Simulation summary

We ran r2SCAN+U+rVV10 on molybdenum tribromide (MoBr3) (Pmmn) and found that its V/N is 29.9 Å^3/atom. Experimentally, it has a volume of 28.53 Å³/atom (diffraction).
We ran LDA on In3 Lu5 (P6_3/mcm) and found that its V/N is 24.8 Å^3/atom.
When Cu1 Nb3 O8 (P2_1/c) is calculated with r2SCAN0, the V/N is 11.6 Å^3/atom. Measurements on it find a volume of 11.67 Å³/atom (diffraction).
We ran r2SCAN on CrCl3 (C2/m) and found that its V/N is 23.5 Å^3/atom. Measurements on CrCl3 (P3212) find a volume of 22.60 Å³/atom (diffraction).
When cesium tetrachlorocuprate (Cs2CuCl4) (Pnma) is calculated with PBEsol, the V/N is 31.7 Å^3/atom. In experiments on it, the volume is 32.88 Å³/atom (diffraction).
When MgBr2 (P-3m1) is calculated with r2SCAN-L, the V/N is 27.4 Å^3/atom.
We ran PBE+D3 on 2H-tungsten diselenide and found that its V/N is 19.8 Å^3/atom. In the lab, WSe2 (P63/mmc) shows a volume of 20.26 Å³/atom (diffraction).
We ran vdW-DF3-opt2 on rock-salt NaF (Fm-3m) and found that its V/N is 12.4 Å^3/atom. Measurements on it find a volume of 12.49 Å³/atom (341 K, diffraction).
When thorium oxytelluride (ThOTe) (P4/nmm) is calculated with rVV10, the V/N is 22.6 Å^3/atom. In the lab, it shows a volume of 21.47 Å³/atom (diffraction).
When beta-Na2S2 (P63/mmc) is calculated with PBEsol, the V/N is 21.7 Å^3/atom. Experiment gives Na2S2 (R-3m) a volume of 26.23 Å³/atom (diffraction).
When FeSi-type RuGe is calculated with LAK, the V/N is 14.8 Å^3/atom.
We ran r2SCANh on barium magnesium fluoride (BaMgF4) (Cmc2_1) and found that its V/N is 14.4 Å^3/atom. In the lab, it shows a volume of 14.47 Å³/atom (150 K, diffraction).
We ran PET-MAD (a learned potential that was trained on r2SCAN), at its own relaxed structure and not DFT's on Al1 Re2 (I4/mmm) and found that its V/N is 14.2 Å^3/atom.
We ran revPBE on Ga1 Pd2 (Pnma) and found that its V/N is 15.3 Å^3/atom. In experiments on it, the volume is 14.54 Å³/atom (diffraction).
We ran PBEsol on Cu1 Nb2 Se12 Tl3 (P2_1/c) and found that its V/N is 25.8 Å^3/atom. Experimentally, it has a volume of 26.09 Å³/atom (175 K, diffraction).
When C16 Zr2Ni (I4/mcm) is calculated with r2SCAN, the V/N is 18.3 Å^3/atom. Experimentally, it has a volume of 18.32 Å³/atom (diffraction).